r2SCAN with independent particles and HSE06's gap gives SnInF3 [R3m] an ion-clamped dielectric constant within the independent-particle approximation (IPA) of 4.18, a variation of the optical absorption onset with polarisation of 0.96 eV, a maximum theoretical power conversion efficiency (PCE) of a solar absorber layer 500 nm thick of 14.0 % and an absorption coefficient at 589 nm of 0.00 per μm.
r2SCAN+rVV10 gives SrRhN [P42/mmc] a theoretical density of 6.22 g cm⁻³, an energy relative to competing phases of -167 meV atom⁻¹, a crystal binding energy relative to isolated atoms of 4.86 eV atom⁻¹ and an electronic DOS g(E_F) of 0.36 per eV per atom.
HSE gives Na2HgSnS4 [I-42m] a theoretical lowest direct bandgap of 2.34 eV.
r²SCAN predicts that NaLi3SiO4 [I41/a] has a V/N of 10.1 A^3/atom. When it is measured, the volume is 10.20 Å³/atom (293 K, diffraction).